Relaxed structures from a DFT study of AlAs (F-43m) with Cd on 1.56% of the Al sites (3.4×10²⁰ cm⁻³); periodic array of neutral dopants, at the undoped r2SCAN lattice

They can include metastable forms, forms that only their symmetry keeps from distorting, and reference structures, such as a clean host or a free molecule. Many lattices were held, and may come from another functional.

A doped cell (63 Al, 64 As and 1 Cd atoms), relaxed in r2SCAN on the undoped crystal's lattice:
128
Lattice="0 11.3574 11.3574 11.3574 0 11.3574 11.3574 11.3574 0" pbc="T T T"
Cd 0 0 0
Al 2.851 2.851 0.01
Al 8.507 8.507 0.01
As 4.272 4.272 1.422
As 7.085 7.085 1.422
As 1.5 1.5 1.5
As 9.857 9.857 1.5
Al 5.68 2.839 2.839
Al 2.839 5.68 2.839
Al 8.519 5.678 2.839
Al 5.678 8.519 2.839
Al 2.851 0.01 2.851
Al 0.01 2.851 2.851
Al 11.347 8.507 2.851
Al 8.507 11.347 2.851
As 4.272 1.422 4.272
As 1.422 4.272 4.272
As 7.098 4.259 4.259
As 4.259 7.098 4.259
As 9.935 7.085 4.272
As 7.085 9.935 4.272
As 12.777 9.938 4.256
As 9.938 12.777 4.256
Al 2.839 2.839 5.68
Al 8.519 2.839 5.678
Al 5.679 5.679 5.679
Al 2.839 8.519 5.678
Al 8.519 8.519 5.68
Al 14.195 8.52 5.677
Al 11.357 11.357 5.674
Al 8.52 14.195 5.677
As 7.085 1.422 7.085
As 4.259 4.259 7.098
As 9.935 4.272 7.085
As 1.422 7.085 7.085
As 7.098 7.098 7.098
As 12.778 7.099 7.099
As 4.272 9.935 7.085
As 9.939 9.939 7.098
As 15.616 9.936 7.099
As 7.099 12.778 7.099
As 12.776 12.776 7.098
As 9.936 15.616 7.099
Al 8.507 0.01 8.507
Al 5.678 2.839 8.519
Al 11.347 2.851 8.507
Al 2.839 5.678 8.519
Al 8.519 5.68 8.519
Al 14.195 5.677 8.52
Al 0.01 8.507 8.507
Al 5.68 8.519 8.519
Al 11.357 8.518 8.518
Al 17.038 8.52 8.52
Al 2.851 11.347 8.507
Al 8.518 11.357 8.518
Al 14.197 11.358 8.518
Al 5.677 14.195 8.52
Al 11.358 14.197 8.518
Al 8.52 17.038 8.52
As 9.857 1.5 9.857
As 7.085 4.272 9.935
As 12.777 4.256 9.938
As 4.272 7.085 9.935
As 9.939 7.098 9.939
As 15.616 7.099 9.936
As 1.5 9.857 9.857
As 7.098 9.939 9.939
As 12.777 9.938 9.938
As 18.459 9.938 9.938
As 4.256 12.777 9.938
As 9.938 12.777 9.938
As 15.616 12.776 9.939
As 7.099 15.616 9.936
As 12.776 15.616 9.939
As 9.938 18.459 9.938
Al 8.507 2.851 11.347
Al 2.851 8.507 11.347
Al 11.357 5.674 11.357
Al 8.518 8.518 11.357
Al 14.197 8.518 11.358
Al 5.674 11.357 11.357
Al 11.357 11.357 11.357
Al 17.041 11.357 11.357
Al 8.518 14.197 11.358
Al 14.197 14.197 11.357
Al 11.357 17.041 11.357
Al 17.036 17.036 11.361
As 9.938 4.256 12.777
As 7.099 7.099 12.778
As 12.776 7.098 12.776
As 4.256 9.938 12.777
As 9.938 9.938 12.777
As 15.616 9.939 12.776
As 7.098 12.776 12.776
As 12.777 12.777 12.777
As 18.459 12.777 12.777
As 9.939 15.616 12.776
As 15.616 15.616 12.778
As 12.777 18.459 12.777
Al 8.52 5.677 14.195
Al 5.677 8.52 14.195
Al 11.358 8.518 14.197
Al 8.518 11.358 14.197
Al 14.197 11.357 14.197
Al 11.357 14.197 14.197
Al 17.038 14.195 14.195
Al 14.195 17.038 14.195
As 9.936 7.099 15.616
As 7.099 9.936 15.616
As 12.776 9.939 15.616
As 9.939 12.776 15.616
As 15.616 12.778 15.616
As 12.778 15.616 15.616
As 18.456 15.616 15.616
As 15.616 18.456 15.616
Al 8.52 8.52 17.038
Al 11.357 11.357 17.041
Al 17.036 11.361 17.036
Al 14.195 14.195 17.038
Al 11.361 17.036 17.036
Al 17.036 17.036 17.036
Al 22.711 17.036 17.036
Al 17.036 22.711 17.036
As 9.938 9.938 18.459
As 12.777 12.777 18.459
As 15.616 15.616 18.456
As 18.456 18.456 18.456
Al 17.036 17.036 22.711
